DFT results

| Crystal | Symmetry | Case | expt. | Method | Volume [Å3/atom] |
|---|---|---|---|---|---|
| Ni₉ScY₂ | R-3m | - | - | r²SCAN | 13.8 |
| O₄SiTi | F-43m | - | - | SevenNet-l3i5 (machine-learned potential) | 21.0 |
| HgPbSe₂ | Pmc2₁ | - | - | r²SCAN | 33.5 |
| AgCu | P2₁/m | under uniaxial strain of +0.75% in the [001] direction | - | EAM (force field) | 14.6 |
| Sr2CdGeN | P21/m | -1% biaxial strain in the (001) plane | - | HSE | 24.8 |
| Hf₄N₄TiV | Cm | - | - | MACE-MPA-0 (machine-learned potential) | 12.9 |
| Ca3ZrTi2O9 | P-3m1 | - | - | rigid-ion Morse (force field) | 12.3 |
| Mg₂Pb₃S₂Se₃ | Imm2 | - | - | GGA-PBEsol | 24.3 |
| GeSiTi₂ | Pmmm | - | - | PET-OMAD-S (machine-learned potential) | 14.8 |
| BaCs₂Pb₂Te₄ | C2/m | - | - | PET-OMat-S (machine-learned potential) | 46.5 |
| AgAlRhTi | I-4m2 | - | - | HSE12s | 15.1 |
| Al₂CoCuNi | P3m1 | - | - | r²SCAN | 12.9 |
| In₂Pt | I4/mcm | - | In2Pt (Fm-3m): volume = 21.37 Å³/atom (diffraction) | r²SCAN | 20.4 |
| TiCo6Al6 | Immm | - | - | PET-OMat-S (machine-learned potential) | 12.9 |
| Sr₃Zn | P4/mmm | under biaxial strain of +2% in the (001) plane | - | DFT-LDA | 35.2 |
| AlGaP₂ | C2/m | - | - | GFN1-xTB (tight binding) | 23.1 |